[PBEsol+SOC] HfAg8 (I4/mmm): mean density of states in a window of roughly ±0.2 eV centred on E_F = 0.560 states/eV per atom
[WC] tetragonal Pt4CuAl5 (P4/mmm): mean density of states in a window of roughly ±0.2 eV centred on E_F = 0.292 states/eV per atom
[WC] cubic cadmium selenide (Fm-3m): mean density of states in a window of roughly ±0.2 eV centred on E_F = 0.333 states/eV per atom, average v_F = 4.080 10⁵ m/s
[r2SCAN meta-GGA] B20 manganese monogermanide, -1.5% uniaxial strain along [001]: mean density of states in a window of roughly ±0.2 eV centred on E_F = 0.399 states/eV per atom, spin polarization near the Fermi level = -16.38 %, maximum spin magnetic moment on a single atom = 2.489 μ_B [measured: unstrained MnGe (B20 cubic, P213): ordered moment = 1.83 μB (for Mn, 10 K, neutron powder diffraction)]
[r2SCAN meta-GGA] orthorhombic Au2Ag2Ga (Cmcm): mean density of states in a window of roughly ±0.2 eV centred on E_F = 0.261 states/eV per atom, energy relative to the C2/c phase = 7.44 meV/atom
[GGA-PBEsol] cubic ZrCo5 (F-43m), -3.6% uniaxial strain along [111], other dimensions held: mean density of states in a window of roughly ±0.2 eV centred on E_F = 1.297 states/eV per atom, spin polarization near the Fermi level = -67.65 %, maximum spin magnetic moment on a single atom = 1.634 μ_B, magneto-crystalline anisotropy energy per atom (positive values indicate an easy axis) = -0.047 meV/atom, magnetocrystalline anisotropy energy density (positive for an easy axis) = -0.644 MJ/m³, orbital magnetic moment of the most magnetic element = 0.067 μ_B
[GGA-PBEsol] tetragonal Rb2AgF5 (P4/mmm): mean density of states in a window of roughly ±0.2 eV centred on E_F = 0.659 states/eV per atom
[DFT-LDA] rhombohedral ordered ScSb0.5As0.5 (R-3m): mean density of states in a window of roughly ±0.2 eV centred on E_F = 0.197 states/eV per atom, average v_F = 6.320 10⁵ m/s
[SCAN] BaYCu2Pb2 (P-3m1): mean density of states in a window of roughly ±0.2 eV centred on E_F = 0.423 states/eV per atom
[rev-vdW-DF2] Fe3In (P63/mmc), spins up-up-down: mean density of states in a window of roughly ±0.2 eV centred on E_F = 1.514 states/eV per atom, spin polarization near the Fermi level = 14.97 %, maximum spin magnetic moment on a single atom = 2.303 μ_B, energy referenced to the calculation started from parallel spins = 257.6 meV per Fe atom
[TM] tetragonal TiNbPb2As2 (P4mm): mean density of states in a window of roughly ±0.2 eV centred on E_F = 0.436 states/eV per atom
[GGA-PBEsol] monoclinic VFe2Pt2 (C2/m), +2% uniaxial strain along [010] (remark: doubtful): mean density of states in a window of roughly ±0.2 eV centred on E_F = 1.032 states/eV per atom, spin polarization near the Fermi level = -26.76 %, maximum spin magnetic moment on a single atom = 2.524 μ_B, ΔE vs. the undeformed cell = 2.286 meV/atom, uniaxial stress (tension positive) = 2.695 GPa